At the PBE level, Ga₅P₃As₂ (R3m, #160) (-1.5% strain applied along the [1-100] axis) shows an orientationally averaged effective hole mass (harmonic average) of 0.148 m0, a total energy per atom referenced to zero strain of 1.945 meV atom⁻¹ and a σ (uniaxial, tension positive) of -1.819 GPa.

According to r2SCAN, CaFeSi₂O₆ hedenbergite (-2.25% strain applied along the [001] axis) has a V/N of 11 Å³ per atom. In experiments on unstrained CaFeSi2O6 (C2/c), the volume is 11.27 Å³/atom (297 K, diffraction).

According to PBEsol, Pb₂TiTaO₆ (P4/mmm, #123) (-1% strain applied along the [100] axis) has a near-Fermi-level density of states (DOS, window half-width ≈ 0.2 eV) of 0.291 states/eV per atom, a spin polarization P close to the Fermi level of 15.19 %, a total energy per atom referenced to zero strain of 1.349 meV atom⁻¹ and a σ (uniaxial, tension positive) of -3.121 GPa.

According to r2SCAN+rVV10, GaAlSb₂ (Cm, #8) (uniaxial ε_[001] = +1.6%, ε⊥ = 0) has an electron band mass of 0.11 m0.

According to LDA, ScGe₂SbTe₅ (P3m1, #156) has a computed smallest valence-to-conduction band gap at the same k-point of 0.442 eV.

At the MACE-MPA-0 (machine-learned potential) level, PbPd₃Te₄ (Pmmm, #47) (remark: doubtful: it relaxed to a cell whose proportions differ from the given one's by over 8%; without LO-TO splitting) shows a maximum zone-center phonon frequency (no LO-TO splitting) of 204 cm⁻¹.

According to PBE, Cd₂ZnSe₃ (P3m1, #156) has a Voigt–Reuss–Hill shear modulus of 17.29 GPa, a Hill Young's modulus EH of 46.28 GPa, an elastic constant C11 of 73.17 GPa, an elastic constant C12 of 34.73 GPa and an elastic constant C13 of 32.34 GPa.

According to HSE06, IrP2 (P21/c) has a computed band gap of 1.2 eV. Measurements on it find an optical gap of 1.1 eV (arsenopyrite, single crystal, 295 K, contains 0.24 wt% Sn and 0.006 wt% Cu, optical absorption).

At the r2SCAN level, wurtzite zinc(II) oxide (P6₃mc, #186) (uniaxial ε_[0001] = +2.4%, ε⊥ = 0) shows a minimum optical phonon frequency ω_min at the Γ point (imaginary modes negative) of 94.21 cm⁻¹.

According to PBEsol, zirconium orthosilicate (P2, #3) has an electron band mass of 1.92 m0.

At the PET-OMat-S (machine-learned potential) level, HfIr3 (Pm-3m) shows a Voigt–Reuss–Hill shear modulus of 156.6 GPa, a Hill Young's modulus EH of 393.8 GPa, an elastic constant C11 of 415.0 GPa, an elastic constant C12 of 198.7 GPa, an elastic constant C44 of 200.6 GPa and a Poisson's ratio (Voigt–Reuss–Hill average) of 0.258.

At the PBEsol level, Sn₂MnO₄ (Fmmm, #69) shows a near-Fermi-level density of states (DOS, window half-width ≈ 0.4 eV) of 0.123 states/eV per atom and a largest atomic spin magnetic moment of 2.448 μ_B.

At the r2SCAN level, half-Heusler HfNiSi (+3% (001) biaxial strain, out-of-plane dimension fixed) (remark: doubtful) shows an electron band mass of 0.77 m0.

At the PBEsol level, Pt2ZnAg (P4/mmm) (-3% biaxial strain in the (001) plane, other dimensions held) shows a computed band gap of 0.0 eV.

At the PBE level, ε-LiV₂O₅ (remark: doubtful: it includes the strain energy of another functional's geometry) shows a heat of formation of -2.3 eV per atom.

At the GW (G0W0@PBE) level, AsTaO₄ (Cmmm, #65) (initial space group Cmmm) shows a computed band gap of 1.9 eV.